- C3Se2 (space group Cmce), on the lattice of C3S2: rev-vdW-DF2 (remark: doubtful) electron effective mass m* 0.89 m_0
- Pd6NiAg (space group P4/mmm), +0.5% uniaxial strain along [001]: PBEsol average DOS within approximately ±0.2 eV of the Fermi level 1.531 states/eV per atom, spin polarisation of the electronic states near the Fermi level -40.17 %, maximum local spin moment 0.761 Bohr magnetons, element-resolved orbital moment for the most magnetic element 0.096 Bohr magnetons, energy relative to the unstrained structure 0.111 meV per atom, applied uniaxial stress (σ > 0 for tension) 0.537 GPa
- CuZnAlO3 (space group P3m1): optB88-vdW (remark: doubtful: it includes the strain energy of another functional's geometry) formation energy per atom -1.88 eV atom⁻¹
- Co5Al4Ge (cobalt aluminum germanide) (space group P4/mmm, tetragonal), spin-polarized, FM: BEEF-vdW (remark: doubtful: it includes the strain energy of another functional's geometry) formation energy per atom -0.48 eV atom⁻¹
- Co-In compound CoIn2 (space group Fddd, orthorhombic), 10 GPa: r2SCAN+rVV10 average volume per atom 16.4 A^3/atom; vs measured: CoIn2 (Fddd) at ambient pressure: volume = 18.46 Å³/atom (diffraction)
- B5Al3PSb7 (space group Pmm2, orthorhombic), uniaxial strain ε = -1.6% along [100]: MACE-MPA-0 (machine-learned potential) average volume per atom 21.0 A^3/atom
- SnGe3S2TeSe (space group Cm, monoclinic), 1 GPa: HSE06 calculated band gap 0.21 eV
- CCl3F3Si (space group C2/m, monoclinic), 6 GPa: PET-MAD-S 1.6+D3(BJ) (machine-learned potential) lowest zone-centre optic mode frequency (negative when imaginary) -32.70 cm^-1
- Ta3Si4Ge2 (space group C2): r2SCAN average volume per atom 15.0 A^3/atom
- Y-Au-Ga compound YAuGa (space group C2/m, monoclinic): r2SCAN formation energy per atom -0.90 eV atom⁻¹
- Li2SnTe3 (lithium tin telluride) (space group Cm, monoclinic), chemically ordered, Cm: LDA (remark: doubtful: the gap is so narrow that the bands may be crossed or inverted) calculated band gap 0.12 eV
- RbMg4PAs2 (space group P4/mmm, tetragonal): HSE06 average volume per atom 25.4 A^3/atom
- C8H14O6Te2 (space group P-1, triclinic): r2SCAN+D3(BJ) calculated direct gap Eg,dir 3.962 eV
- Tl2AgSb (thallium silver antimonide) (space group Amm2, orthorhombic), 1 GPa: HSE06 average DOS within approximately ±0.2 eV of the Fermi level 0.244 states/eV per atom, Fermi-surface average of vF 9.182 10⁵ m/s
- ZrVMo2N4 (zirconium vanadium molybdenum nitride) (space group P2/m, monoclinic), ordered, space group P2/m, 44% unlike pairs: r2SCAN average DOS within approximately ±0.4 eV of the Fermi level 0.463 states/eV per atom
- Sn3SeTe2 (space group P-3m1), P-3m1 order with 17% unlike pairs: SOGGA total energy with respect to the P-3m1 configuration with 33% unlike-atom pairs 1.342 meV per atom